VPO5 (P4/nmm) by MN12-SX => calculated band gap 3.3 eV
MgNiCuZn (F-43m), at 2.5 GPa by DFT-HSE06 => calculated band gap 0.0 eV
monoclinic Y$_2$Ge$_2$O$_7$ (C2/m, No. 12), +2% equibiaxial strain in (001), other strain components zero by DD-RSH-CAM => calculated band gap 7.7 eV
monoclinic ordered CuGaSe$_{1.5}$S$_{0.5}$ (C2, No. 5) by HSEsol => calculated band gap 1.6 eV; vs lab value: CuGaSe1.5S0.5 (alloy, I-42d): band gap = 1.87 eV (experimental value quoted from Samanta)
tetragonal SnNa$_2$MgTe$_4$ (I$\bar{4}$, No. 82), lattice parameters set to MgAg$_2$SnTe$_4$ values by rev-vdW-DF2 => calculated band gap 1.5 eV
trigonal Ga$_2$Ir$_4$Cu$_3$ (P$\bar{3}$m1, No. 164) by DFT-HSE06 => calculated band gap 0.0 eV
rhombohedral TaBS (R$\bar{3}$m, No. 166), lattice parameters set to TaBSe values by HSEsol => calculated band gap 0.0 eV
rhombohedral AsSeBr (R3m, No. 160), lattice parameters set to SbSeBr values by SOGGA => calculated band gap 0.8 eV